First-principles data

rhombohedral ZnGeO3 (space group No. 155) / HISS / calculated band gap E_g: 4.8 eV
orthorhombic NbHfB2 (space group No. 38) / vdW-DF3-opt1 / calculated band gap E_g: 0.0 eV
tetragonal Cs2ZnH4 (space group No. 139) / WC / calculated band gap E_g: 1.7 eV
tetragonal CaWSe2O2 (space group No. 80) / DFT-HSE06 / calculated band gap E_g: 1.3 eV
tetragonal Fe4RuIrAl6 (space group No. 139) / DFT-HSE06 / calculated band gap E_g: 0.0 eV
tetragonal LaZrCo2 (space group No. 123) / HSE12s / calculated band gap E_g: 0.0 eV
MgCd2SeSTe (space group Cm), +2% biaxial strain in the (001) plane / RS-DDH / calculated band gap E_g: 2.2 eV
AgCu2PS4 (space group Pmn21) / DFT-PBEsol / calculated band gap E_g: 1.1 eV
monoclinic ScVO4 (space group No. 13), external pressure of 12 GPa / DFT-HSE06 / calculated band gap E_g: 3.4 eV; vs expt.: ScVO4 (I41/amd) at ambient pressure: optical gap 3.49 eV (77 K, lowest band of the luminescence excitation spectrum)
Mg4HgZnO6 (space group C2/m) / CAM-B3LYP / calculated band gap E_g: 6.2 eV
orthorhombic Au3Zn2Al (space group No. 65) / r2SCAN+D3(BJ)-ATM+SOC / calculated band gap E_g: 0.0 eV
rhombohedral SrPdCu2 (space group No. 166), fixed SrAgCu2 cell / DFT-r2SCAN / calculated band gap E_g: 0.0 eV
monoclinic Ta2WO8 (space group No. 8), (001) plane strained biaxially by +1.5% / TASK / calculated band gap E_g: 1.9 eV
monoclinic Mg2SiGeN4 (space group No. 7) / optB88-vdW / calculated band gap E_g: 3.6 eV
orthorhombic Ca2Ga3 (space group No. 71), fixed Ca2Al3 cell / DFT-r2SCAN / calculated band gap E_g: 0.0 eV
Ga2AlNAs2 (space group I-4m2), at 5 GPa / HSE12s / calculated band gap E_g: 0.9 eV